layered hexagonal (held flat) AlN with Dy on 8.33% of the cation sites, stress-free, one quasi-random Al44Dy4N48 cell | r2SCAN+rVV10 (remark: not checked against measurements) | unit-cell edge length a: 3.349 angstrom | c: 4.248 angstrom
wurtzite AlN alloyed with Y at 8.33% of the cation sites, stress-free, one quasi-random Al44Y4N48 cell | DFT-PBEsol (remark: not checked against measurements) | unit-cell edge length a: 3.174 angstrom | c: 5.025 angstrom
L21 Cu<sub>2</sub>ScAl | DFT-PBEsol | lattice parameter along the a axis: 6.1273 angstrom [lab value: a = 6.199 Å]
layered hexagonal (held flat) ZnO with Mg on 33.3% of the cation sites, clamped to the wurtzite phase's (0001) plane at 0% biaxial strain, one quasi-random Zn32Mg16O48 cell | DFT (LDA) (remark: not checked against measurements) | unit-cell edge length a: 3.205 angstrom | c: 4.651 angstrom
planar-constrained layered hexagonal phase of Al<sub>0.75</sub>Sc<sub>0.25</sub>N with 4.17% of the cations replaced by Be and 4.17% of the anions by O, stress-free, one quasi-random Al34Sc12Be2N46O2 cell | DFT-PBEsol (remark: not checked against measurements) | unit-cell edge length a: 3.390 angstrom | c: 4.242 angstrom
La<sub>3</sub>HfSb<sub>5</sub> [P6<sub>3</sub>/mcm, no. 193] | DFT (r2SCAN) (remark: without dispersion, so weakly bound layers or chains may lie too far apart) | lattice parameter along the a axis: 9.661 angstrom | lattice constant c: 6.411 angstrom [lab value: a = 9.577 Å (295 K, powder X-ray diffraction)]
ZrSi<sub>2</sub> [Cmcm, no. 63] | DFT-PBEsol | lattice parameter along the a axis: 3.674 angstrom | b: 14.5726 angstrom | lattice constant c: 3.6561 angstrom [lab value: a = 3.72, b = 14.76, c = 3.67 Å (diffraction, on the paper's own axes)]
polar orthorhombic (space group No. 29) ZrO<sub>2</sub> co-substituted with La (6.25% of cation sites) and Ce (3.12% of cation sites) plus compensating O-site vacancies (1.56% of O sites), stress-free, one quasi-random Zr29La2CeO63 cell | DFT-PBEsol (remark: not checked against measurements) | unit-cell edge length a: 5.285 angstrom | lattice parameter b: 5.089 angstrom | c: 5.137 angstrom
rocksalt-structured Al<sub>0.83</sub>Sc<sub>0.17</sub>N with substitutional Ga at a cation fraction of 33.3%, stress-free, one quasi-random Al24Ga16Sc8N48 cell | DFT (LDA) | unit-cell edge length a: 4.152 angstrom
CaZn<sub>2</sub>Al<sub>2</sub> [I4/mmm, no. 139] | DFT-PBEsol | lattice parameter along the a axis: 4.0759 angstrom | lattice constant c: 11.2444 angstrom [lab value: a = 4.127, c = 11.671 Å]
rutile-type TiO<sub>2</sub> with 2 Ge substituted for Ti per 8 formula units, one quasi-random cell, stress-free, space group Cm, the ideal rutile cell's axes a ≤ b | r2SCAN+rVV10 (remark: not checked against measurements) | unit-cell edge length a: 4.538 angstrom | b: 4.538 angstrom | lattice constant c: 2.940 angstrom | V<sub>f</sub>.u.: 30.27 Å³
layered hexagonal (held flat) Al0.67Sc0.33N with Y on 12.5% of the cation sites, stress-free, one quasi-random Al26Sc16Y6N48 cell | r2SCAN+rVV10 (remark: not checked against measurements) | unit-cell edge length a: 3.512 angstrom | c: 4.425 angstrom
Zn<sub>0.67</sub>Mg<sub>0.33</sub>O (wurtzite), Ga content 12.5% of cation sites, compensating cation vacancies 6.25% of cation sites, stress-free, one quasi-random Zn23Mg16Ga6O48 cell | r2SCAN+rVV10 (remark: not checked against measurements) | unit-cell edge length a: 3.248 angstrom | c: 5.074 angstrom
layered hexagonal GaN, held flat, clamped to the wurtzite phase's (0001) plane at +1% biaxial strain | DFT (r2SCAN) (remark: not checked against measurements) | unit-cell edge length a: 3.216 angstrom | c: 5.002 angstrom
layered hexagonal Al<sub>0.67</sub>Sc<sub>0.33</sub>N alloyed with Ga (16.7% of the cation sublattice), flat layers imposed, clamped to the wurtzite phase's (0001) plane at 0% biaxial strain, one quasi-random Al24Sc16Ga8N48 cell | DFT (LDA) (remark: not checked against measurements) | unit-cell edge length a: 3.249 angstrom | c: 4.497 angstrom
ZrO<sub>2</sub> (Pca2₁) doped with Ti at 12.5% of the cation sublattice, (001) film at -2% biaxial strain, one quasi-random Zr28Ti4O64 cell | r2SCAN+rVV10 (remark: not checked against measurements) | unit-cell edge length a: 5.155 angstrom | lattice parameter b: 4.916 angstrom | c: 5.112 angstrom
wurtzite AlN with Mg on 8.33% of the cation sites and Zr on 8.33% of the cation sites, (0001) film at +3% biaxial strain, one quasi-random Al40Mg4Zr4N48 cell | DFT (r2SCAN) (remark: not checked against measurements) | unit-cell edge length a: 3.273 angstrom | c: 4.887 angstrom
rutile-type TiO<sub>2</sub> with 1 Sn substituted for Ti per 8 formula units, (101) film clamped to the lattice of MoO2, space group P1, the ideal rutile cell's axes | DFT-PBEsol (remark: not checked against measurements; for one orientation of the dopants) | unit-cell edge length a: 4.643 angstrom | b: 4.846 angstrom | lattice constant c: 2.948 angstrom | V<sub>f</sub>.u.: 33.15 Å³ | maximum deviation of the cell angles from 90°: 1.9 degrees
wurtzite-type GaN with zinc substituted on 33.3% and tantalum on 16.7% of the cation sites, stress-free, one quasi-random Ga24Zn16Ta8N48 cell | r2SCAN+rVV10 (remark: not checked against measurements) | unit-cell edge length a: 3.259 angstrom | c: 5.206 angstrom
orthorhombic Pca2₁ ZrO<sub>2</sub>, stress-free | DFT (r2SCAN) | unit-cell edge length a: 5.286 angstrom | lattice parameter b: 5.072 angstrom | c: 5.097 angstrom
Pca2₁ Hf<sub>0.5</sub>Zr<sub>0.5</sub>O<sub>2</sub> with 3.12% Sr on cation sites, compensated by vacancies on 1.56% of O sites, (001) film at +2% biaxial strain, one quasi-random Zr16Hf15SrO63 cell | DFT (LDA) (remark: not checked against measurements) | unit-cell edge length a: 5.311 angstrom | lattice parameter b: 5.103 angstrom | c: 4.972 angstrom
wurtzite ZnO alloyed with Mg at 75% of the cation sites, stress-free, one quasi-random Mg36Zn12O48 cell | r2SCAN+rVV10 (remark: not checked against measurements) | unit-cell edge length a: 3.263 angstrom | c: 5.083 angstrom
cubic zinc-blende GaN with 16.7% of the cations substituted by Be and 16.7% by Sn, stress-free, one quasi-random Ga32Be8Sn8N48 cell | r2SCAN+rVV10 (remark: not checked against measurements) | unit-cell edge length a: 4.481 angstrom
skutterudite BaPt<sub>4</sub>Ge<sub>12</sub> | DFT (r2SCAN) | lattice parameter along the a axis: 8.717 angstrom [lab value: a = 8.693 Å (skutterudite)]